Computed values

## Fe4Ni2AlGa (space group P-4m2)
r2SCAN meta-GGA results
volume: 11.7 Å³ per atom

## K2Cu2STe (space group Amm2), on the lattice of Rb2Cu2STe
HSE06 hybrid DFT results
computed smallest direct gap: 2.516 eV

## AlCTa<sub>2</sub> MAX phase
r2SCAN+SOC results
volume: 14.2 Å³ per atom

## Mn3Fe3PdNi (space group Cmcm)
r2SCAN meta-GGA results
net magnetic moment: 2.58 μB per atom

## Y2ScAlO6 (space group R-3)
TPSS results
remark: doubtful: it includes the strain energy of another functional's geometry
formation energy: -3.49 eV per atom

## MgRhCo2C (space group P4/mmm), +0.75% biaxial strain in the (001) plane
r2SCAN meta-GGA results
remark: doubtful
energy relative to the unstrained cell: 1.354 meV/atom
mean in-plane stress, positive in tension: 2.738 GPa

## KBa2PtO6 (space group P4/mmm)
v2-sregTM results
remark: doubtful
density of states within about 0.2 eV of the Fermi level: 1.149 states/eV per atom

## H<sub>6</sub>RhY (space group R-3m)
r2SCAN meta-GGA results
volume: 8.2 Å³ per atom

## F<sub>8</sub>Li<sub>2</sub>U (space group I4/mmm)
r2SCAN meta-GGA results
volume: 12.3 Å³ per atom

## AgAu<sub>2</sub>Sn<sub>4</sub> (space group R-3m)
WC results
density of states within about 0.2 eV of the Fermi level: 0.414 states/eV per atom

## Ge<sub>5</sub>S<sub>5</sub>SeSn (space group Pm)
PET-OMat-S (machine-learned potential) results
formation energy: -0.25 eV per atom

## Cd<sub>3</sub>Mg<sub>4</sub>MnS<sub>4</sub>Te<sub>4</sub> (space group Cm)
r2SCAN meta-GGA results
mean electron effective mass: 0.22 electron masses

## B<sub>6</sub>GaInN<sub>8</sub> (space group Pmm2), 1 GPa
rev-vdW-DF2 results
computed smallest direct gap: 0.858 eV

## VSe (space group Pnma)
GGA-PBEsol results
formation energy: -0.65 eV per atom

## FeGe<sub>2</sub>Mn (space group P4/mmm), P4/mmm-ordered, unlike-pair fraction 33%
r2SCAN meta-GGA results
net magnetic moment: 0.96 μB per atom

## simple cubic Si, under biaxial strain of +0.75% in the (001) plane
r2SCAN meta-GGA results
remark: doubtful: the k-mesh, or the interpolation on it, may be too coarse
volume: 16.3 Å³ per atom
experiment: unstrained Si (Fd-3m): volume 20.02 Å³/atom (diffraction)

## HfO<sub>4</sub>Pb<sub>2</sub> (space group I4/mmm), 15 GPa
MACE-MPA-0+D3(BJ) (machine-learned potential) results
elastic constant C11: 356.5 GPa
elastic constant C12: 106.8 GPa
elastic constant C13: 153.5 GPa
elastic constant C33: 374.3 GPa
elastic constant C44: -75.84 GPa

## O<sub>5</sub>Sc<sub>2</sub>Sr<sub>3</sub>Te (space group P4/mmm)
GGA-PBEsol results
bulk modulus: 89 GPa

## Au<sub>2</sub>MnSc (space group P4/mmm)
MACE-MPA-0 (machine-learned potential) results
remark: not the ground state
lowest optical phonon at the zone centre (negative if imaginary): 38.70 cm⁻¹

## monoclinic ordered Cu<sub>2</sub>PbSe<sub>0.5</sub>S<sub>0.5</sub>Te<sub>2</sub> (space group Cm)
GGA-PBEsol results
formation energy: -0.10 eV per atom

## AsBGa<sub>2</sub>P<sub>2</sub> (space group I-4m2)
WC results
volume: 18.0 Å³ per atom

## Ge<sub>3</sub>O<sub>8</sub>Ru (space group Immm)
SevenNet-l3i5 (machine-learned potential) results
volume: 10.1 Å³ per atom

## PdSnTa<sub>6</sub> (space group P3)
HSE06 hybrid DFT results
remark: doubtful: the average over energy may be far from the value at the Fermi level itself, and can even change the other way
density of states within about 0.4 eV of the Fermi level: 0.755 states/eV per atom

## CuZnInSe3 (space group Cm)
MACE-MPA-0 (machine-learned potential) results
bulk modulus: 51 GPa

## CaO<sub>6</sub>SeTi (space group P-31c)
SevenNet-0 (machine-learned potential) results
bulk modulus: 100 GPa

## O<sub>11</sub>Sb<sub>4</sub>Ta<sub>2</sub> (space group P-1)
GW (G₀W₀@r2SCAN) results
computed band gap: 4.06 eV

## Al<sub>2</sub>CoNbRu<sub>2</sub> (space group Pmma)
MS-B86bl results
formation energy: -0.57 eV per atom

## PtTa<sub>8</sub> (space group I4/mmm)
r2SCAN meta-GGA results
volume: 17.6 Å³ per atom

## CHf<sub>2</sub>N (space group C2/m), 3 GPa
LAK results
density of states within about 0.2 eV of the Fermi level: 0.204 states/eV per atom

## InSiO3 (space group P-31m), -1% uniaxial strain along [1-100]
PET-OMAD-S (machine-learned potential) results
volume: 13.5 Å³ per atom

## CGe<sub>3</sub>Pb<sub>2</sub> (space group P3m1)
MACE-MPA-0 (machine-learned potential) results
elastic constant C44: 5.99 GPa
Poisson's ratio (Hill average): 0.362
longitudinal speed of sound in a polycrystal: 2.807 km/s
transverse speed of sound in a polycrystal: 1.304 km/s
elastic Debye temperature: 150.0 K

## BaH<sub>4</sub>O<sub>4</sub>P<sub>2</sub> (space group Ccce), uniaxial strain ∥ [001]: -1%
BLYP+D3(BJ) results
remark: doubtful: it relaxed to a cell whose proportions differ from the given one's by over 8%
hole mass (harmonic mean over directions): 1.364 m_e
energy relative to the unstrained cell: 0.244 meV/atom
uniaxial stress, positive in tension: -0.605 GPa